{"formula": "NiCaPCl", "sg": "I4̄m2, no. 119", "xc": "MACE-MPA-0 (machine-learned potential)", "average volume per atom [Å³ per atom]": 21.3}
{"formula": "nickeline (nickel arsenide)", "sg": "P6₃/mmc, no. 194", "case": "5 GPa", "xc": "PBEsol", "average volume per atom [Å³ per atom]": 13.5, "observed": "NiAs (P63/mmc) at ambient pressure: volume 14.07 Å³/atom (diffraction)"}